When Ti₂Mo₂SSe₇ [P3m1] is calculated with r2SCAN+SOC, the density of states within about 0.4 eV of the Fermi level is 0.257 states/eV per atom.
When laitakarite (Bi₄Se₃) (uniaxial strain ∥ [11̄00]: -3%) is calculated with GFN1-xTB (tight binding), the lowest optical phonon at the zone centre (negative if imaginary) is 22.28 cm⁻¹.
When Na₂PbGeSe₄ [Cm] (biaxial ε∥ = +2.25%, (010) plane) is calculated with LC-ωPBE, the calculated band gap is 6.68 eV.
We ran r2SCAN on Hf₄SiP [I422] and found that its density of states within about 0.2 eV of the Fermi level is 0.309 states/eV per atom, its Drude plasma energy (mean over directions) is 3.818 eV, its Drude plasma energy (in the basal plane) is 2.247 eV, its Drude plasma energy (along c) is 5.801 eV, its resistivity times mean free path, ρλ (mean over directions) is 20.52 10⁻¹⁶ Ω m² and its resistivity times mean free path, ρλ (in the basal plane) is 46.32 10⁻¹⁶ Ω m².
We ran PET-OMAD-S (machine-learned potential) on Hg₅Cu [P4/mmm] and found that its volume is 20.5 Å³ per atom.
We ran PET-MAD-S 1.6 (machine-learned potential) on RbIBrCl [R3m] and found that its energy of mixing from RbIBr2 and RbICl2 in the R-3m structure is 3.572 meV/atom.
When YHgNS [R3̄m] is calculated with rVV10, the energy of formation is -0.60 eV per atom.
When In₂Al₂As₃N [Amm2] is calculated with PBEsol, the volume is 21.6 Å³ per atom.
We ran r2SCAN on nine-layer rhombohedral BaRuO₃ (uniaxial strain ∥ [0001]: -0.8%) (remark: without LO-TO splitting) and found that its top optical phonon is 644 cm⁻¹. Experiment gives unstrained BaRuO3 (9-layer polytype, R-3m) a highest zone-centre phonon of 625 cm⁻¹ (single crystal, 300 K, Raman scattering).
When LiAgZnBr4 [I-4] is calculated with PBEsol, the volume is 27.3 Å³ per atom.
We ran LDA on ScCoC2 [Amm2] (on the lattice of YCoC2) and found that its density of states within about 0.2 eV of the Fermi level is 0.447 states/eV per atom and its mean Fermi velocity is 2.611 10⁵ m/s.
We ran HISS on Y₆Zn₃AlGa₂ [Immm] (+3.6% [001] uniaxial strain, lateral dimensions fixed) and found that its calculated band gap is 0.00 eV.
We ran HSE06 on La4Se3S3 [Pmc21] and found that its volume is 26.6 Å³ per atom.
When CsRbAgSb [Ama2] (+1.5% biaxial strain in the (001) plane) is calculated with evGW@r2SCAN, the calculated band gap is 2.30 eV.
We ran r2SCAN on Sr₂ZnSe₂F₂ [P4̄m2] and found that its calculated band gap is 2.63 eV.
When IrSnTe [P2₁/c] (biaxial ε∥ = -3%, (001) plane) is calculated with HSE06, the calculated band gap is 0.42 eV.
When Mg₄Ag₅PdSn₂ [Cm] is calculated with PBEsol, the bulk modulus is 82 GPa.
We ran r2SCAN on L12 Ni₃Al (biaxial ε∥ = +2.4%, (110) plane) and found that its volume is 11.3 Å³ per atom.
When BaSr₅SSe₃Te₂ [Cm] (uniaxial strain ∥ [100]: -0.8%) is calculated with SevenNet-0 (machine-learned potential), the energy relative to the unstrained cell is 0.409 meV/atom and the uniaxial stress, positive in tension is -0.486 GPa.
We ran Stillinger-Weber (force field) on ordered HgS₀.₆₂₅Te₀.₃₇₅ [P3m1] and found that its lowest optical phonon at the zone centre (negative if imaginary) is 16.73 cm⁻¹.
We ran rVV10+U on CuGaSn₂O₆ [R3] and found that its calculated band gap is 0.00 eV.
We ran HSE06 on Tl₂SiSe₃ [P1̄] (biaxial ε∥ = -0.8%, (001) plane) (remark: without LO-TO splitting) and found that its top optical phonon is 465 cm⁻¹.
When ordered AlP₀.₄As₀.₆ [C2] is calculated with HSE12s+SOC, the calculated band gap is 2.04 eV.
When VCoGe [P6₃/mmc] is calculated with PBEsol (remark: without LO-TO splitting), the top optical phonon is 302 cm⁻¹.